Relaxed structures from a DFT study of Cd on Ta's site in Ta3N5 (Cmcm)

They can include metastable forms and reference structures, such as a clean host or a free molecule. Learned potentials proposed many of the starting structures, and made any amorphous part.

A periodic cell (CdN50Ta29, charge +3), relaxed in r2SCAN with forces of up to 0.42 eV/Å left:
80
Lattice="0 -10.2616 0 0 0 10.2984 -9.6807 -5.1308 0" pbc="T T T"
Ta -7.737 -11.625 0.602
Ta -3.871 -11.634 0.603
Ta -9.601 -6.474 0.6
Ta -5.744 -6.474 0.611
N -9.667 -12.238 0.746
N -5.808 -12.234 0.744
N -7.684 -7.089 0.741
Ta -1.925 -6.51 0.677
N -1.891 -1.955 0.718
N -3.843 -7.107 0.773
N -9.658 -14.903 1.16
N -7.685 -9.771 1.209
N -3.863 -9.785 1.218
N -5.834 -4.645 1.216
N -1.987 -4.634 1.236
Ta -7.626 -8.262 2.543
N -9.644 -7.546 2.494
N -1.921 -7.549 2.545
Ta -1.996 -3.082 2.515
N -3.868 -2.414 2.536
Ta -9.671 -13.418 2.591
N -7.752 -12.708 2.57
Ta -3.823 -8.291 2.606
N -5.732 -7.584 2.586
Ta -5.832 -3.107 2.554
N -0.056 -9.865 3.873
N -7.714 -9.732 3.926
N -5.685 -4.644 3.902
N -1.876 -4.555 3.886
N -3.74 -9.787 3.954
Ta -9.646 -6.59 4.208
N -5.792 -12.216 4.323
N -7.69 -7.033 4.332
N -0.019 -7.004 4.302
Ta -1.887 -6.349 4.38
N -1.939 -1.999 4.381
Ta -7.746 -11.62 4.529
Ta -3.885 -11.642 4.501
N -3.772 -7.178 4.491
Ta -5.75 -6.466 4.5
Ta -7.821 -8.847 5.735
Cd -9.577 -13.922 5.75
Ta -4.093 -8.893 5.808
Ta -5.764 -3.744 5.755
Ta -1.913 -3.682 5.798
N -7.564 -13.26 5.903
N -5.879 -8.346 5.892
N -9.671 -7.986 5.911
N -3.825 -3.157 5.911
N -1.882 -5.661 6.272
N -5.824 -5.623 6.336
N -4.125 -10.794 6.368
N -7.896 -10.669 6.37
N -1.99 -9.883 6.534
N -1.181 -10.626 6.795
N -3.754 -7.808 7.546
Ta -3.91 -12.301 7.743
Ta -7.737 -12.232 7.68
N -7.694 -7.767 7.74
N -0.048 -7.692 7.739
Ta -5.763 -7.094 7.734
N -1.939 -2.761 7.748
N -5.783 -12.977 7.753
Ta -1.884 -6.924 7.836
Ta -9.633 -7.23 7.906
N -9.587 -5.592 8.986
N -7.645 -10.722 9.065
N -3.774 -10.745 9.061
N -5.73 -5.604 9.062
N -1.889 -5.551 9.118
N -7.747 -13.389 9.494
N -9.63 -8.316 9.532
N -5.718 -8.283 9.487
N -1.927 -8.252 9.552
N -3.877 -3.159 9.572
Ta -9.669 -13.954 9.656
Ta -7.625 -8.893 9.666
Ta -3.81 -8.903 9.706
Ta -5.827 -3.737 9.674
Ta -1.972 -3.691 9.729

A periodic cell (CdN50Ta29, charge -2, atomic moments summing to 0.8 μB), relaxed in r2SCAN with forces of up to 0.13 eV/Å left:
80
Lattice="0 -10.2616 0 0 0 10.2984 -9.6807 -5.1308 0" pbc="T T T"
Ta -7.724 -11.637 0.613
Ta -3.857 -11.629 0.629
Ta -9.675 -6.497 0.603
Ta -5.814 -6.5 0.63
Ta -1.944 -6.505 0.615
N 0 -7.081 0.73
N -5.794 -12.227 0.756
N -7.751 -7.094 0.765
N -3.885 -7.095 0.756
N -1.929 -1.965 0.764
N -7.743 -9.793 1.233
N -3.892 -9.778 1.233
N -0.001 -9.771 1.205
N -1.945 -4.661 1.232
N -5.795 -4.647 1.232
N -0.002 -2.498 2.546
N -7.721 -12.682 2.557
Ta -7.759 -8.268 2.578
Ta -3.898 -8.237 2.569
Ta -0.012 -8.182 2.556
N -5.822 -7.564 2.558
N -1.962 -7.555 2.557
Ta -5.805 -3.105 2.575
Ta -1.943 -3.135 2.578
N -3.862 -2.426 2.561
N -9.677 -14.984 3.663
N -7.708 -9.79 3.93
N -3.873 -9.769 3.925
N -1.968 -4.659 3.928
N -5.801 -4.638 3.926
N 0 -7.026 4.284
N -5.779 -12.215 4.357
N -7.749 -7.104 4.364
N -3.903 -7.08 4.353
N -1.931 -1.975 4.369
Ta -3.849 -11.619 4.541
Ta -9.677 -6.468 4.481
Ta -5.826 -6.487 4.544
Ta -7.738 -11.668 4.554
Ta -1.943 -6.536 4.555
Ta -1.926 -3.778 5.748
Ta -7.748 -8.911 5.751
Ta -3.881 -8.87 5.764
Ta -5.796 -3.735 5.769
N -7.63 -13.319 5.926
Cd -0.002 -8.942 5.867
N -9.677 -8.434 5.938
N -5.814 -8.259 5.913
N -2.051 -8.185 5.93
N -3.858 -3.129 5.915
N -9.674 -5.863 6.307
N -7.697 -10.732 6.39
N -3.847 -10.734 6.379
N -5.832 -5.602 6.379
N -1.977 -5.6 6.389
Ta -7.721 -12.279 7.713
Ta -3.848 -12.275 7.725
N -7.736 -7.871 7.748
Ta -9.673 -7.202 7.724
Ta -5.815 -7.145 7.729
Ta -1.94 -7.148 7.716
N -1.936 -2.732 7.747
N -5.766 -12.96 7.765
N -3.911 -7.832 7.772
N -9.678 -12.811 7.885
N -9.677 -5.617 9.046
N -7.688 -10.74 9.078
N -3.861 -10.741 9.076
N -5.81 -5.61 9.076
N -1.987 -5.609 9.078
N -7.721 -13.433 9.553
Ta -0.005 -8.87 9.642
N -5.821 -8.282 9.567
N -1.957 -8.306 9.552
N -3.86 -3.151 9.565
N 0.001 -3.182 9.577
Ta -7.743 -8.898 9.682
Ta -3.889 -8.889 9.675
Ta -5.801 -3.759 9.678
Ta -1.948 -3.767 9.681

A periodic cell (CdN50Ta29, atomic moments summing to 0.7 μB), relaxed in r2SCAN with forces of up to 0.71 eV/Å left:
80
Lattice="0 -10.2616 0 0 0 10.2984 -9.6807 -5.1308 0" pbc="T T T"
Ta -7.7 -11.64 0.601
Ta -3.855 -11.615 0.641
Ta -9.673 -6.621 0.584
Ta -5.813 -6.484 0.634
Ta -1.97 -6.506 0.605
N -0.001 -7.21 0.698
N -5.794 -12.211 0.756
N -7.738 -7.096 0.787
N -3.883 -7.084 0.757
N -1.937 -1.968 0.782
N -7.77 -9.8 1.226
N -3.888 -9.763 1.236
N -1.921 -4.666 1.226
N -5.798 -4.63 1.233
N -9.676 -15.168 1.853
N -7.723 -12.647 2.57
Ta -7.753 -8.276 2.577
Ta -3.909 -8.222 2.579
Ta -0.008 -8.068 2.591
N -5.809 -7.548 2.563
N -1.958 -7.506 2.57
Ta -5.792 -3.09 2.582
Ta -1.944 -3.142 2.575
N -0.001 -2.588 2.563
N -3.87 -2.413 2.566
N -9.677 -15.156 3.224
N -7.675 -9.776 3.948
N -3.873 -9.754 3.925
N -5.796 -4.622 3.927
N -1.993 -4.644 3.945
N 0 -7.013 4.325
N -5.776 -12.2 4.365
N -7.742 -7.082 4.353
N -3.904 -7.07 4.363
N -1.936 -1.953 4.359
Ta -3.854 -11.603 4.536
Ta -5.821 -6.471 4.539
Ta -7.717 -11.646 4.553
Ta -9.676 -6.621 4.598
Ta -1.96 -6.513 4.55
Ta -7.718 -8.901 5.763
Ta -3.888 -8.862 5.763
Cd 0 -8.873 5.795
Ta -1.957 -3.766 5.756
Ta -5.786 -3.729 5.767
N -7.618 -13.307 5.932
N -9.677 -8.334 5.875
N -5.821 -8.245 5.921
N -2.059 -8.172 5.935
N -3.851 -3.116 5.923
N -9.667 -5.749 6.302
N -7.703 -10.71 6.402
N -3.843 -10.719 6.379
N -5.835 -5.587 6.378
N -1.983 -5.575 6.401
Ta -7.65 -12.261 7.691
Ta -3.826 -12.241 7.732
N -7.772 -7.827 7.744
Ta -9.671 -7.089 7.705
Ta -5.838 -7.115 7.73
Ta -2.017 -7.126 7.691
N -1.899 -2.686 7.746
N -5.744 -12.923 7.766
N -3.931 -7.802 7.772
N 0.001 -7.67 7.851
N -7.681 -10.734 9.079
N -3.861 -10.727 9.085
N -5.801 -5.597 9.081
N -1.992 -5.603 9.079
N -9.678 -5.542 9.212
N -7.705 -13.43 9.54
Ta -0.006 -8.704 9.472
N -1.973 -8.3 9.538
N -9.678 -8.268 9.593
N -5.834 -8.27 9.559
N -3.847 -3.142 9.56
Ta -7.737 -8.9 9.682
Ta -3.907 -8.88 9.682
Ta -5.781 -3.752 9.682
Ta -1.953 -3.767 9.678

A periodic cell (CdN50Ta29, charge +2, atomic moments summing to 0.7 μB), relaxed in r2SCAN with forces of up to 1.02 eV/Å left:
80
Lattice="0 -10.2616 0 0 0 10.2984 -9.6807 -5.1308 0" pbc="T T T"
Ta -7.737 -11.61 0.602
Ta -3.872 -11.624 0.597
Ta -9.604 -6.463 0.581
Ta -5.75 -6.48 0.605
N -9.665 -12.221 0.747
N -5.806 -12.221 0.748
N -7.692 -7.084 0.743
Ta -1.921 -6.508 0.685
N -1.895 -1.952 0.722
N -3.848 -7.107 0.775
N -9.664 -14.894 1.153
N -7.714 -9.754 1.207
N -3.872 -9.778 1.217
N -5.824 -4.647 1.213
N -1.97 -4.631 1.241
N -1.922 -7.56 2.545
N -9.647 -7.522 2.514
Ta -5.83 -3.11 2.549
Ta -1.986 -3.076 2.524
N -3.865 -2.417 2.532
Ta -9.665 -13.425 2.589
N -7.748 -12.71 2.562
Ta -7.644 -8.252 2.556
Ta -3.828 -8.293 2.618
N -5.741 -7.585 2.593
N -0.019 -9.867 3.842
N -7.705 -9.732 3.926
N -5.697 -4.652 3.9
N -1.896 -4.572 3.883
N -3.728 -9.793 3.965
Ta -9.649 -6.579 4.243
N -5.797 -12.231 4.316
N -0.012 -6.996 4.296
N -7.689 -7.039 4.362
Ta -1.887 -6.369 4.378
N -1.94 -2.006 4.385
Ta -7.745 -11.62 4.53
Ta -3.887 -11.65 4.504
N -3.774 -7.182 4.49
Ta -5.738 -6.473 4.514
Ta -7.798 -8.844 5.746
Ta -5.776 -3.743 5.748
Cd -9.613 -13.926 5.76
Ta -4.036 -8.932 5.843
Ta -1.919 -3.701 5.798
N -7.581 -13.277 5.91
N -5.843 -8.346 5.913
N -9.678 -8.043 5.912
N -3.831 -3.162 5.903
N -4.203 -10.812 6.345
N -1.881 -5.679 6.268
N -5.815 -5.621 6.346
N -7.856 -10.674 6.367
N -1.914 -9.832 6.544
N -1.094 -10.672 6.726
N -3.76 -7.808 7.575
Ta -3.907 -12.296 7.723
Ta -7.728 -12.233 7.684
N -7.717 -7.756 7.728
Ta -5.777 -7.099 7.728
N -1.954 -2.814 7.749
N -5.777 -12.983 7.753
N -0.036 -7.665 7.765
Ta -1.884 -6.936 7.844
Ta -0.008 -2.052 7.851
N -9.559 -5.571 8.989
N -7.661 -10.708 9.065
N -3.781 -10.743 9.05
N -5.737 -5.599 9.064
N -1.901 -5.558 9.122
N -7.739 -13.379 9.504
N -9.649 -8.28 9.511
N -5.733 -8.282 9.486
Ta -9.664 -13.949 9.648
N -1.929 -8.251 9.56
N -3.877 -3.148 9.572
Ta -7.658 -8.871 9.653
Ta -3.816 -8.902 9.695
Ta -5.82 -3.737 9.673
Ta -1.966 -3.688 9.726

A periodic cell (CdN100Ta59, charge -3), relaxed in r2SCAN:
160
Lattice="5.8084 -5.1308 10.2984 5.8084 -5.1308 -10.2984 13.553 5.1308 0" pbc="T T T"
Ta 15.493 -1.368 -9.688
N 13.556 -1.967 -9.554
N 5.808 -4.645 -9.154
Ta 9.684 -3.111 -7.731
Ta 13.558 -3.107 -7.737
N 11.632 -2.425 -7.742
N 15.49 -2.427 -7.739
N 5.804 -4.718 -6.585
N 9.684 -4.645 -6.386
N 13.547 -4.643 -6.387
N 15.483 0.483 -6.385
N 9.706 -1.957 -5.95
N 13.565 -1.966 -5.924
N 17.429 -1.996 -5.923
N 21.291 -1.995 -5.926
Ta 9.663 -6.493 -5.77
Ta 7.725 -1.394 -5.759
Ta 11.623 -1.37 -5.776
Ta 15.505 -1.362 -5.768
Ta 19.36 -1.31 -5.824
Ta 13.558 -3.754 -4.544
Ta 17.434 -3.784 -4.547
Ta 9.677 -3.733 -4.541
Ta 15.496 1.395 -4.543
Cd 5.81 -3.833 -4.385
N 19.361 -3.369 -4.358
N 15.482 -3.154 -4.4
N 11.63 -3.143 -4.397
N 3.769 -3.033 -4.386
N 7.85 -3.032 -4.386
N 13.544 1.985 -4.406
N 19.368 -0.756 -3.955
N 9.644 -5.607 -3.935
N 13.55 -5.607 -3.936
N 7.733 -0.45 -3.911
N 11.626 -0.481 -3.927
N 15.525 -0.479 -3.931
N 11.614 -7.812 -2.599
Ta 9.675 -7.147 -2.595
Ta 13.555 -7.143 -2.585
N 17.408 -2.753 -2.575
N 21.312 -2.752 -2.577
N 13.561 -2.71 -2.577
Ta 19.363 -2.081 -2.621
Ta 3.874 -2.007 -2.591
Ta 7.75 -2.008 -2.591
Ta 11.624 -2.023 -2.575
Ta 15.498 -2.023 -2.593
N 11.612 2.406 -2.581
N 15.455 2.42 -2.552
Ta 13.551 3.106 -2.585
N 9.716 -2.71 -2.547
N 5.809 -2.519 -2.401
N 9.681 -5.617 -1.238
N 13.561 -5.613 -1.237
N 17.43 -5.622 -1.236
N 21.305 -5.62 -1.237
N 3.811 -0.472 -1.223
N 7.802 -0.472 -1.221
N 11.621 -0.491 -1.231
N 15.481 -0.489 -1.239
N 19.359 -0.489 -1.24
N 9.682 -8.286 -0.772
N 13.551 -8.284 -0.777
N 3.853 -3.169 -0.757
N 7.764 -3.168 -0.753
N 11.633 -3.164 -0.75
N 15.489 -3.159 -0.761
N 9.682 1.969 -0.766
N 13.537 1.962 -0.761
Ta 5.808 -3.752 -0.654
N 19.36 -3.202 -0.716
Ta 11.611 -8.894 -0.644
Ta 9.688 -3.77 -0.629
Ta 13.562 -3.769 -0.62
Ta 17.431 -3.768 -0.629
Ta 21.293 -3.763 -0.628
Ta 7.751 1.371 -0.626
Ta 11.614 1.361 -0.623
Ta 15.482 1.365 -0.634
Ta 9.69 -6.509 0.615
Ta 13.541 -6.511 0.619
Ta 17.423 -6.505 0.608
Ta 3.864 -1.37 0.604
Ta 7.75 -1.37 0.605
Ta 11.618 -1.383 0.615
Ta 15.487 -1.374 0.606
Ta 19.361 -1.361 0.592
Ta 13.548 3.763 0.591
N 11.618 -7.09 0.73
N 15.492 -7.103 0.746
N 5.807 -1.955 0.746
N 17.422 -1.973 0.748
N 21.294 -1.971 0.745
N 9.684 -1.973 0.759
N 13.555 -1.971 0.761
N 11.615 3.157 0.75
N 15.481 3.16 0.75
N 9.69 -4.655 1.221
N 13.557 -4.654 1.22
N 17.408 -4.659 1.224
N 21.306 -4.656 1.222
N 5.804 -4.645 1.22
N 3.884 0.482 1.219
N 7.741 0.485 1.222
N 11.604 0.472 1.215
N 15.484 0.474 1.214
Ta 5.796 -3.109 2.549
N 13.549 2.643 2.533
Ta 11.613 -8.261 2.6
N 9.665 -7.572 2.553
N 13.57 -7.571 2.554
Ta 9.668 -3.127 2.574
Ta 13.556 -3.125 2.579
Ta 17.426 -3.117 2.559
Ta 21.291 -3.112 2.564
N 3.868 -2.429 2.558
N 7.739 -2.427 2.563
N 11.615 -2.449 2.568
N 15.49 -2.434 2.563
N 19.35 -2.434 2.554
Ta 11.618 2.01 2.567
Ta 15.478 2.01 2.562
N 5.798 -4.641 3.909
N 9.625 -4.636 3.923
N 13.602 -4.636 3.924
N 17.437 -4.65 3.914
N 11.598 0.466 3.904
N 15.509 0.466 3.903
N 11.617 -6.947 4.247
N 21.275 -1.958 4.345
N 5.799 -1.957 4.372
N 9.67 -1.953 4.366
N 17.425 -1.978 4.369
N 13.552 -1.949 4.373
Ta 9.699 -6.524 4.539
Ta 7.733 -1.364 4.519
Ta 11.605 -1.378 4.519
Ta 15.495 -1.378 4.519
Ta 19.36 -1.365 4.514
Ta 5.802 -3.759 5.749
Ta 9.672 -3.764 5.743
Ta 13.557 -3.765 5.745
Ta 17.43 -3.765 5.755
Ta 15.483 1.348 5.751
N 3.879 -3.153 5.894
N 7.739 -3.151 5.897
N 11.615 -3.166 5.896
N 15.493 -3.167 5.899
N 9.691 -5.58 6.385
N 11.56 -0.506 6.362
N 15.55 -0.506 6.362
N 19.358 -0.478 6.358
N 9.676 -2.693 7.718
N 13.555 -2.689 7.719
Ta 11.614 -2.027 7.709
Ta 15.495 -2.024 7.713
N 19.352 -0.489 9.034
N 11.616 -3.172 9.526
Ta 9.673 -3.76 9.674

A periodic cell (CdN100Ta59, charge -1), relaxed in r2SCAN with forces of up to 0.14 eV/Å left:
160
Lattice="5.8084 -5.1308 10.2984 5.8084 -5.1308 -10.2984 13.553 5.1308 0" pbc="T T T"
Ta 15.49 -1.365 -9.676
N 13.555 -1.964 -9.55
N 5.799 -4.895 -8.531
Ta 9.694 -3.096 -7.729
Ta 13.554 -3.109 -7.736
N 11.624 -2.416 -7.741
N 15.47 -2.416 -7.736
N 5.804 -4.895 -7.067
N 9.69 -4.636 -6.389
N 13.547 -4.644 -6.386
N 15.475 0.502 -6.38
N 13.561 -1.966 -5.921
N 17.414 -1.997 -5.947
N 21.31 -1.998 -5.95
N 9.707 -1.949 -5.94
Ta 9.675 -6.489 -5.794
Ta 11.634 -1.36 -5.768
Ta 15.499 -1.356 -5.781
Ta 19.361 -1.393 -5.826
Ta 7.752 -1.387 -5.743
Ta 17.421 -3.78 -4.559
Ta 9.693 -3.734 -4.539
Ta 13.561 -3.75 -4.547
N 19.363 -3.257 -4.451
Ta 15.479 1.391 -4.527
Cd 5.808 -3.766 -4.435
N 15.486 -3.152 -4.407
N 11.638 -3.137 -4.395
N 3.745 -3.047 -4.358
N 7.869 -3.043 -4.37
N 13.539 2.021 -4.35
N 19.353 -0.672 -4.073
N 9.644 -5.609 -3.941
N 13.571 -5.607 -3.937
N 7.752 -0.45 -3.904
N 11.632 -0.474 -3.923
N 15.508 -0.48 -3.933
N 11.613 -7.822 -2.56
Ta 9.612 -7.12 -2.613
Ta 13.622 -7.122 -2.596
N 13.569 -2.714 -2.576
N 17.423 -2.725 -2.601
N 21.282 -2.702 -2.607
Ta 3.86 -2.004 -2.579
Ta 7.77 -2.011 -2.585
Ta 11.637 -2.017 -2.572
Ta 15.496 -2.014 -2.596
Ta 19.344 -2.015 -2.642
N 11.619 2.439 -2.559
Ta 13.544 3.158 -2.556
N 9.73 -2.706 -2.538
N 15.437 2.459 -2.52
N 5.814 -2.53 -2.409
N 19.353 -0.465 -1.279
N 9.676 -5.615 -1.237
N 13.572 -5.614 -1.234
N 17.441 -5.613 -1.236
N 21.29 -5.612 -1.232
N 3.83 -0.469 -1.215
N 7.812 -0.472 -1.216
N 11.638 -0.489 -1.229
N 15.47 -0.486 -1.239
Ta 11.608 -8.747 -0.821
N 9.65 -8.294 -0.784
N 13.572 -8.292 -0.779
N 3.85 -3.162 -0.755
N 7.776 -3.167 -0.75
N 11.645 -3.168 -0.751
N 15.501 -3.164 -0.771
N 19.358 -3.164 -0.784
N 9.68 1.978 -0.763
Ta 5.813 -3.713 -0.683
N 13.533 1.991 -0.72
Ta 9.701 -3.761 -0.629
Ta 13.569 -3.764 -0.621
Ta 17.436 -3.759 -0.634
Ta 21.273 -3.763 -0.629
Ta 7.754 1.368 -0.621
Ta 11.606 1.362 -0.615
Ta 15.482 1.37 -0.628
Ta 9.651 -6.51 0.605
Ta 13.58 -6.513 0.611
Ta 17.44 -6.492 0.607
Ta 3.865 -1.369 0.617
Ta 7.763 -1.37 0.609
Ta 11.627 -1.389 0.611
Ta 15.494 -1.38 0.599
Ta 19.349 -1.337 0.567
N 11.614 -7.229 0.691
N 15.498 -7.085 0.744
N 5.817 -1.961 0.739
N 17.431 -1.971 0.742
N 21.283 -1.953 0.736
Ta 13.545 3.704 0.656
N 9.695 -1.985 0.76
N 13.564 -1.983 0.762
N 11.594 3.136 0.77
N 15.497 3.14 0.77
N 9.721 -4.67 1.223
N 13.542 -4.667 1.222
N 5.804 -4.644 1.215
N 17.437 -4.645 1.218
N 21.292 -4.635 1.217
N 3.882 0.492 1.223
N 7.742 0.484 1.225
N 11.577 0.457 1.214
N 15.512 0.458 1.212
Ta 5.809 -3.117 2.53
N 13.55 2.513 2.539
Ta 11.61 -8.125 2.583
N 9.652 -7.509 2.557
N 13.573 -7.513 2.556
Ta 9.682 -3.129 2.57
Ta 13.561 -3.127 2.578
Ta 17.435 -3.111 2.563
Ta 21.274 -3.093 2.569
N 11.624 -2.455 2.57
N 3.895 -2.423 2.559
N 7.749 -2.434 2.564
N 15.5 -2.443 2.567
N 19.355 -2.407 2.566
Ta 11.595 1.981 2.563
Ta 15.502 1.982 2.555
N 5.802 -4.65 3.923
N 9.652 -4.647 3.927
N 13.578 -4.644 3.929
N 17.454 -4.637 3.924
N 11.561 0.454 3.909
N 15.551 0.455 3.909
N 11.614 -7.053 4.324
N 5.81 -1.961 4.377
N 9.676 -1.966 4.37
N 13.558 -1.957 4.373
N 17.43 -1.978 4.384
N 21.271 -1.951 4.367
Ta 7.74 -1.364 4.511
Ta 11.612 -1.387 4.522
Ta 15.497 -1.387 4.525
Ta 19.353 -1.376 4.544
Ta 9.671 -6.518 4.559
Ta 5.809 -3.751 5.709
Ta 9.68 -3.762 5.742
Ta 15.494 1.35 5.732
Ta 13.56 -3.764 5.754
Ta 17.429 -3.757 5.769
N 3.886 -3.151 5.905
N 7.739 -3.15 5.913
N 11.619 -3.167 5.903
N 15.499 -3.163 5.91
N 9.678 -5.577 6.395
N 11.614 -0.494 6.364
N 15.508 -0.49 6.367
N 19.357 -0.45 6.407
N 9.695 -2.669 7.715
N 13.562 -2.69 7.719
Ta 11.642 -2.014 7.714
Ta 15.495 -2.012 7.724
N 19.348 -0.422 9.234
N 11.624 -3.162 9.528
Ta 9.694 -3.765 9.681

A periodic cell (CdN100Ta59, charge +1), relaxed in r2SCAN with forces of up to 0.22 eV/Å left:
160
Lattice="5.8084 -5.1308 10.2984 5.8084 -5.1308 -10.2984 13.553 5.1308 0" pbc="T T T"
Ta 15.467 -1.358 -9.669
N 13.546 -1.966 -9.549
N 5.804 -4.942 -8.362
Ta 9.704 -3.09 -7.729
Ta 13.548 -3.112 -7.734
N 11.623 -2.411 -7.738
N 15.46 -2.419 -7.733
N 5.798 -4.923 -7.108
N 9.693 -4.632 -6.391
N 13.544 -4.644 -6.383
N 15.473 0.505 -6.376
N 17.397 -1.977 -5.952
N 21.325 -1.972 -5.957
N 13.552 -1.967 -5.917
N 9.704 -1.948 -5.939
Ta 9.695 -6.481 -5.798
Ta 11.629 -1.355 -5.766
Ta 15.475 -1.35 -5.779
Ta 19.359 -1.67 -5.662
Ta 7.765 -1.372 -5.721
Ta 13.545 -3.752 -4.546
Ta 17.368 -3.816 -4.532
Ta 9.683 -3.731 -4.538
N 19.364 -3.29 -4.468
Ta 15.483 1.389 -4.524
Cd 5.807 -3.775 -4.418
N 15.476 -3.157 -4.407
N 3.752 -3.051 -4.357
N 11.629 -3.137 -4.395
N 7.855 -3.044 -4.373
N 13.542 2.03 -4.349
N 19.344 -0.673 -4.054
N 9.643 -5.607 -3.944
N 13.574 -5.606 -3.938
N 11.634 -0.472 -3.919
N 15.49 -0.481 -3.931
N 7.767 -0.444 -3.899
N 11.611 -7.796 -2.586
Ta 9.599 -7.103 -2.615
Ta 13.633 -7.113 -2.603
N 13.568 -2.714 -2.576
N 17.426 -2.725 -2.606
N 21.274 -2.697 -2.613
Ta 3.865 -1.999 -2.575
Ta 7.768 -2.009 -2.579
Ta 11.633 -2.022 -2.579
Ta 15.496 -2.015 -2.595
Ta 19.341 -1.983 -2.595
Ta 13.547 3.177 -2.591
N 9.725 -2.712 -2.539
N 11.63 2.442 -2.541
N 15.436 2.464 -2.51
N 5.814 -2.53 -2.396
N 19.357 -0.463 -1.265
N 9.662 -5.612 -1.234
N 13.586 -5.607 -1.233
N 17.444 -5.612 -1.233
N 21.273 -5.614 -1.226
N 3.845 -0.469 -1.209
N 7.81 -0.475 -1.212
N 11.617 -0.491 -1.232
N 15.502 -0.486 -1.243
Ta 11.606 -8.732 -0.87
N 9.649 -8.3 -0.789
N 13.567 -8.297 -0.783
N 19.356 -3.161 -0.771
N 15.502 -3.147 -0.765
N 9.675 1.973 -0.751
Ta 5.829 -3.703 -0.672
N 3.86 -3.16 -0.744
N 7.782 -3.166 -0.746
N 11.647 -3.156 -0.748
N 13.538 1.96 -0.702
Ta 9.705 -3.752 -0.626
Ta 13.571 -3.752 -0.62
Ta 17.436 -3.758 -0.63
Ta 21.27 -3.764 -0.627
Ta 11.569 1.333 -0.626
Ta 15.528 1.345 -0.642
Ta 7.743 1.362 -0.616
Ta 9.643 -6.505 0.589
Ta 13.585 -6.504 0.593
Ta 17.434 -6.488 0.611
Ta 3.889 -1.358 0.624
Ta 7.772 -1.369 0.615
Ta 11.629 -1.395 0.623
Ta 15.498 -1.384 0.612
Ta 19.348 -1.338 0.589
Ta 13.547 3.508 0.56
N 11.612 -7.232 0.678
N 15.493 -7.084 0.746
N 5.829 -1.964 0.744
N 21.283 -1.953 0.744
N 9.699 -1.992 0.764
N 13.566 -1.98 0.764
N 17.431 -1.97 0.75
N 11.585 3.174 0.79
N 15.51 3.185 0.793
N 9.732 -4.677 1.226
N 13.535 -4.667 1.223
N 5.807 -4.643 1.222
N 17.429 -4.642 1.222
N 21.286 -4.631 1.221
N 3.889 0.498 1.226
N 7.742 0.483 1.228
N 11.567 0.464 1.21
N 15.523 0.471 1.204
Ta 5.819 -3.119 2.535
N 13.55 2.506 2.537
Ta 11.611 -8.022 2.595
N 9.655 -7.542 2.56
N 13.569 -7.539 2.556
Ta 9.683 -3.135 2.573
Ta 13.562 -3.13 2.581
Ta 17.433 -3.114 2.566
Ta 21.266 -3.091 2.571
N 3.907 -2.425 2.564
N 7.756 -2.435 2.569
N 11.627 -2.447 2.573
N 15.5 -2.43 2.57
N 19.352 -2.403 2.571
Ta 11.579 1.981 2.567
Ta 15.519 1.983 2.559
N 5.808 -4.651 3.928
N 9.644 -4.648 3.931
N 13.593 -4.638 3.934
N 17.449 -4.633 3.931
N 11.546 0.459 3.923
N 15.57 0.461 3.923
N 11.614 -7.002 4.319
N 5.819 -1.963 4.385
N 9.682 -1.971 4.372
N 13.562 -1.954 4.378
N 17.433 -1.979 4.386
N 21.271 -1.951 4.368
Ta 7.75 -1.362 4.508
Ta 11.615 -1.395 4.516
Ta 15.502 -1.395 4.518
Ta 19.353 -1.378 4.537
Ta 9.659 -6.507 4.581
Ta 9.686 -3.754 5.745
Ta 5.825 -3.74 5.702
Ta 13.565 -3.752 5.76
Ta 17.43 -3.757 5.772
Ta 15.55 1.314 5.757
N 3.893 -3.156 5.906
N 11.624 -3.159 5.905
N 15.505 -3.15 5.916
N 7.747 -3.148 5.916
N 9.673 -5.575 6.399
N 11.595 -0.504 6.375
N 15.531 -0.498 6.38
N 19.364 -0.442 6.416
N 9.698 -2.672 7.718
N 13.566 -2.694 7.726
Ta 11.645 -2.022 7.73
Ta 15.499 -2.018 7.738
N 19.348 -0.419 9.28
N 11.62 -3.162 9.533
Ta 9.69 -3.764 9.679
